Simulation summary

| formula | symmetry | case | observed | functional | result |
|---|---|---|---|---|---|
| ScAlN2 | P-4m2 | on the lattice of GaAlN2 | - | GW (G₀W₀@PBE) | calculated band gap 3.06 eV |
| YRu2Ge2 | I4/mmm | - | - | WC | density of states within about 0.2 eV of the Fermi level 0.578 states/eV per atom |
| α-Ti | P63/mmc | at 5 GPa | Ti (P63/mmc) at ambient pressure: volume 17.66 Å³/atom (diffraction) | GFN1-xTB (tight binding) | volume 17.7 Å³/atom |
| breithauptite (NiSb) | P63/mmc | - | - | PBEsol | density of states within about 0.2 eV of the Fermi level 0.503 states/eV per atom; mean Fermi velocity 6.211 10⁵ m/s; shear modulus (Hill average) 56.45 GPa; Young's modulus (Hill average) 147.8 GPa; elastic constant C11 196.0 GPa; elastic constant C12 105.4 GPa |